CsMnFeCl6 (P-31m) by MACE-MPA-0 (machine-learned potential) -> transverse wave speed cT in a polycrystalline solid 1.602 km/s, Debye temperature derived from elastic moduli 167.5 K
Zn3InAlSe6 (R3) by evGW0@PBEsol -> calculated lowest direct bandgap 2.455 eV
Mn3Sn (Fm-3m), -1.5% uniaxial deformation along [001] by BLYP (remark: not the ground state) -> electronic DOS in a window of about ±0.2 eV centered on the Fermi energy 1.324 states/eV per atom, mean Fermi speed 1.467 10⁵ m/s, DOS spin polarization near EF 18.34 %, largest atomic spin magnetic moment 2.485 μ_B [experiment: unstrained Mn3Sn (P63/mmc): ordered moment 2.54 μB (single crystal, for Mn, single-crystal neutron diffraction at 300 K)]
CrCo2Te4 (C2/m) by BLYP -> electronic DOS in a window of about ±0.2 eV centered on the Fermi energy 0.661 states/eV per atom, DOS spin polarization near EF 7.73 %, largest atomic spin magnetic moment 2.782 μ_B
MgTiFe4 (F-43m), +1% uniaxial deformation along [111] by DFT (LDA) -> volume 11.9 A^3/atom
Au9Li2Cu (Cmmm) by SevenNet-l3i5 (machine-learned potential) (remark: without LO-TO splitting) -> top zone-centre optical mode 419 cm-1
Sr6AgIn (I4/mmm), +0.75% uniaxial deformation along [110] by DFT-PBEsol -> electronic DOS in a window of about ±0.2 eV centered on the Fermi energy 0.943 states/eV per atom, energy difference ΔE with respect to the unstrained lattice 0.105 meV atom⁻¹, axial stress under uniaxial loading (tensile positive) 0.190 GPa
K2Fe2AlGaH12 (C2), (001) biaxial strain, ε = +3% by DFT-PBEsol -> calculated lowest direct bandgap 1.445 eV
In4Pd6SnPb (C2/m) by r2SCAN+rVV10 -> electronic DOS in a window of about ±0.4 eV centered on the Fermi energy 0.290 states/eV per atom
Hf4SnS9Se (P3m1), at 2 GPa by rev-vdW-DF2 -> electron band mass 0.51 m_e
Ti4CrAlN2 (P-6m2) by DFT-PBEsol -> net spin moment 0.31 μ_B/atom
PbAl2SnO6 (P4/mmm) by AM05 -> calculated bandgap energy 0.00 eV
Be8HfTa3 (Fmmm) by r2SCAN-L (remark: doubtful: it includes the strain energy of another functional's geometry) -> E_f -0.22 eV atom⁻¹
Ca2BiNbO6 (C2/m), -1% uniaxial deformation along [010] by GLLB-SC -> hole effective mass mh* harmonically averaged over directions 0.632 m_e
SnZrO3 (P4mm), -1% uniaxial deformation along [110] by DFT-r2SCAN -> a-axis lattice constant 4.062 Å, unit-cell parameter c 4.376 Å, volumetric mass density 5.933 g/cc, shortest bond length from Sn to its first coordination sphere 2.424 Å, longest Sn bond length in the first coordination shell 2.424 Å
Hf2ZrTaW4Si4 (Amm2) by MS-B86bl -> electronic DOS in a window of about ±0.4 eV centered on the Fermi energy 0.643 states/eV per atom
SnIn2Se4 (R-3m) by r2SCAN+rVV10 -> volumetric mass density 6.062 g/cc, mean distance to the closest neighbouring atom 2.785 Å, a-axis lattice constant 4.034 Å, mean distance between the indium site and the 6 closest atoms 2.817 Å
NaLi3Ta4O12 (Im-3) by DFT-PBEsol (remark: doubtful) -> electron band mass 0.49 m_e
Hf5Ta (P-62m) by WC -> electronic DOS in a window of about ±0.2 eV centered on the Fermi energy 1.256 states/eV per atom
TiNiAl4 (F222) by SevenNet-0 (machine-learned potential) -> volume 14.6 A^3/atom
Hf2SnO (Cc) by DFT-r2SCAN -> volumetric mass density 11.22 g/cc, mean distance to the closest neighbouring atom 2.337 Å, a-axis lattice constant 9.626 Å, cell parameter along the b axis 5.722 Å, unit-cell parameter c 7.148 Å, β (conventional cell) 132.3 deg
Cu2TiSeTe2 (Cmc2_1), -1.5% uniaxial deformation along [010] by DFT-r2SCAN -> longest Te bond length in the first coordination shell 2.896 Å
Ti3Ni4 (I4/mmm), on the lattice of Ti3Pd4 by GAM -> calculated bandgap energy 0.00 eV
YCo3 (R-3m) by DFT-PBEsol -> electronic DOS in a window of about ±0.4 eV centered on the Fermi energy 1.336 states/eV per atom, DOS spin polarization near EF -55.73 %, largest atomic spin magnetic moment 1.450 μ_B [experiment: ordered moment 0.4 μB (single crystal, for Co, polarised neutron diffraction)]
ordered Ba0.25Ca0.75O (Cmmm), at 1.5 GPa by rigid-ion Morse (force field) -> volume 15.0 A^3/atom
AsS2 (C2/m), +2% uniaxial deformation along [010] by GLLB-SC -> calculated bandgap energy 1.63 eV
NiPbH6 (R-3m) by SCAN -> calculated lowest direct bandgap 2.738 eV
Hf2Zr4MnSn2 (Amm2) by DFT-PBEsol -> volumetric mass density 9.098 g/cc, mean distance to the closest neighbouring atom 2.805 Å, a-axis lattice constant 3.392 Å, cell parameter along the b axis 13.72 Å, unit-cell parameter c 7.957 Å, mean distance between the manganese site and the 6 closest atoms 2.578 Å
CoMn2Ni6 (C2/m) by PBEsol+DMFT -> largest long-lived d-shell local moment in the paramagnetic state 3.117 μ_B, largest instantaneous d-electron local moment 3.387 μ_B
ZrMnGe (P-62m), lattice fixed to that of TaMnGe by mBEEF -> net spin moment 0.82 μ_B/atom
H8TiAs2F6 (P-3m1) by HSE06+D3 (remark: doubtful) -> electron band mass 4.72 m_e
magnesium thioindate (I422), at 4 GPa by PBEsol+D3 -> volume 20.2 A^3/atom [experiment: MgIn2S4 (Fd-3m) at ambient pressure: volume 21.80 Å³/atom (diffraction)]